La2VO5 (#87) / PBE+U / maximum local spin moment: 0.360 μ_B
NbMoN2 (#164), (0001) plane strained biaxially by -1% / AM05 / D(E) averaged from about 0.2 eV below to about 0.2 eV above EF: 0.374 states/eV per atom / average band velocity magnitude at EF: 6.295 10⁵ m/s / energy difference ΔE with respect to the unstrained lattice: 4.492 meV atom⁻¹ / mean biaxial stress (tension positive): -7.483 GPa
Mn2AlB2 MAB phase (Cmmm), -0.5% uniaxial strain along [100] / PET-OMat-S (machine-learned potential) / volume: 9.0 Å³/atom [experimental value: unstrained Mn2AlB2 (Cmmm): volume = 9.35 Å³/atom (diffraction)]
orthorhombic PtSi / SevenNet-0 (machine-learned potential) / volume: 15.4 Å³/atom [experimental value: volume = 14.79 Å³/atom (diffraction)]
CaCu5-type YCo5 / SevenNet-l3i5 (machine-learned potential) / ΔHf: -0.15 eV/atom
CdIn2 (Fm-3m) / DFT (r2SCAN) (remark: doubtful) / average band velocity magnitude at EF: 13.59 10⁵ m/s
LaMnSi (#129), ↑↓↑↓ spin stacking of (001) planes / DFT-PBEsol / magnetic moment: 0.00 μB/atom [experimental value: LaMnSi (PbFCl type, P4/nmm): saturation moment per atom = 0.08 μB]
CdZnSnO4 (#26) / DFT-PBE / calculated smallest direct gap: 0.842 eV
HfCrO5 (#6) / DFT-PBE (remark: doubtful) / D(E) averaged from about 0.2 eV below to about 0.2 eV above EF: 0.148 states/eV per atom
Pt6FeNi7 (P4/mmm) / PET-OMat-S (machine-learned potential) (remark: without LO-TO splitting) / highest phonon wavenumber at q = 0 (without LO–TO splitting): 243 cm⁻¹
Na3SbO4 (#218), (111) plane strained biaxially by +2% / DFT-PBEsol / volume: 15.2 Å³/atom [experimental value: unstrained Na3SbO4 (P2/c): volume = 12.21 Å³/atom (diffraction)]
HfSnTe4, two-dimensional structure / optB88-vdW / D(E) averaged from about 0.2 eV below to about 0.2 eV above EF: 0.385 states/eV per atom
BiFeO3 (#99), +4.5% biaxial strain parallel to (001), zero out-of-plane strain / rev-vdW-DF2 / magnetic moment: 0.00 μB/atom [experimental value: BiFeO3 (perovskite): saturation moment per atom = 0.01 μB (in a saturating field, 5 K, weak ferromagnetism of canted antiferromagnet, epitaxial film, SQUID magnetometry)]
half-Heusler LuAuSn / DFT-PBEsol / incompressibility: 99 GPa
GaAl3N4 (Pm), +2% biaxial strain in the (010) plane / DFT-PBEsol / lowest zone-center optical phonon frequency (negative if imaginary): 168.5 cm⁻¹ / ε∞ (isotropic average): 4.950 / n∞ (orientational average): 2.225
K6CdTe4 (P63mc) / PW91 (remark: doubtful: it includes the strain energy of another functional's geometry) / ΔHf: -0.99 eV/atom
hcp Ag (#194) / vdW-DF-C09 / volume: 16.7 Å³/atom [experimental value: volume = 17.81 Å³/atom (diffraction)]
In4Te2SeS (Pm) / PBE+D3(BJ) (remark: doubtful: the gap is so narrow that the bands may be inverted) / harmonic average of the effective mass of holes over crystal directions: 0.107 m_0
In3GaN4 (R3m) / PET-OMat-S (machine-learned potential) / ΔHf: -0.05 eV/atom
ScTaO4 (#65), (100) plane strained biaxially by -3% / DFT-PBEsol (remark: without LO-TO splitting) / highest phonon wavenumber at q = 0 (without LO–TO splitting): 856 cm⁻¹
ordered W0.4Mo0.6 (#166), P = 5 GPa / DFT-PBEsol / volume: 15.6 Å³/atom
ScGaTe2H2 (#25) / PET-MAD-S 1.6 (machine-learned potential) (remark: without LO-TO splitting) / highest phonon wavenumber at q = 0 (without LO–TO splitting): 1514 cm⁻¹
La2IrSn4 (#38), (010) plane strained biaxially by +2% / SevenNet-0 (machine-learned potential) / energy difference ΔE with respect to the unstrained lattice: 5.305 meV atom⁻¹ / mean biaxial stress (tension positive): 1.490 GPa
ordered PtGe0.25Si0.75 (#6), [100] axis strained uniaxially by +2.4% / DFT-PBEsol / D(E) averaged from about 0.2 eV below to about 0.2 eV above EF: 0.249 states/eV per atom / energy difference ΔE with respect to the unstrained lattice: 4.520 meV atom⁻¹ / σ (uniaxial, tension positive): 3.776 GPa
SnGe2SiO8 (C2/m) / DFT (LDA) / calculated smallest direct gap: 1.884 eV
ordered Zr2Ga0.5Al0.5C (#187) / SevenNet-0 (machine-learned potential) / lowest zone-center optical phonon frequency (negative if imaginary): 48.84 cm⁻¹
TiSiC2 (#156) / PET-OMat-S (machine-learned potential) / volume: 11.9 Å³/atom
Rb (#229) / AM05 / D(E) averaged from about 0.2 eV below to about 0.2 eV above EF: 0.899 states/eV per atom / average band velocity magnitude at EF: 7.378 10⁵ m/s / direction-averaged ωp: 3.740 eV / ⟨ρλ⟩ (orientational average): 25.68 10⁻¹⁶ Ω m² [experimental value: plasma energy = 3.65 eV (from optical plasma edge, core polarisation neglected)]
FeMo7 (Im-3m) / DFT-PBEsol / magnetic moment: 0.24 μB/atom
ordered Cd0.5Hg0.5S (#8) / vdW-DF-cx / calculated smallest direct gap: 0.348 eV
MgO (Fm-3m) / hybrid DFT (HSE06) / calculated bandgap energy: 6.58 eV [experimental value: band gap = 7.8 eV (direct)]
Pb2Ti2N3F3 (#47) / DFT (r2SCAN) / volume: 13.1 Å³/atom